Calculated properties

formula	space group	case	theory	calculated energy gap [eV]	measured
WS2	P6_3/mmc	(0001) plane strained biaxially by -0.8%	PBEsol0	2.1	unstrained WS2 (P63/mmc): band gap = 1.4 eV (bulk, indirect)
Na3Cl2Br	P-6m2	-3% biaxial strain in the (0001) plane	GW (G₀W₀@PBE)	6.4	-
Cs4I3Br	Im-3m	at 6 GPa	DFT (PBE)	3.8	-
SnSi4C5	P3m1	-	HSE06@PBE	1.8	-
elpasolite Cs2LiLaCl6	-	P = 1.5 GPa	DFT (PBEsol)	4.9	-
Ba2PbSnO6	P4/mmm	(001) biaxial strain, ε_∥ = +1%, ε_⊥ = 0	DFT (PBEsol)	0.0	-
Zn4SeTe3	P3m1	-	HSEsol	1.4	-
epsilon-TaN	P-62m	(10-10) plane strained biaxially by -0.75%	DFT (PBE)	0.0	unstrained TaN (ε, hexagonal, P-62m): band gap = 0 eV (a metal, no gap)
W2MoSi6	C222	uniaxial strain ε = +2.4% along [100]	r2SCAN meta-GGA	0.0	-
alpha-quartz SiO2	P3_221	uniaxial strain ε = +1.2% along [0001]	PBE+D4	5.8	unstrained SiO2 (quartz, P3121): band gap = 9.0 eV (approximate)
rutile GeO2	P42/mnm	-1% uniaxial strain along [001]	HSE06@PBE	3.6	unstrained GeO2 (rutile, P42/mnm): band gap = 4.6 eV (single crystal, spectroscopic ellipsometry)
Lu6ZnInC2	P4/mmm	-	SCAN	0.0	-
beta-GeBr4	-	P = 1 GPa	HSE06@PBE	4.1	-
InGaAl2N4	I-4	-	HSE06@PBE	3.3	-
Nb3WS4Se4	-	two-dimensional structure, uniaxial strain ε_yy = +1%, y in-plane and ⊥ shortest lattice vector	GFN1-xTB (tight binding)	0.0	-
ThRu3Si2	P6/mmm	-	SCAN	0.0	-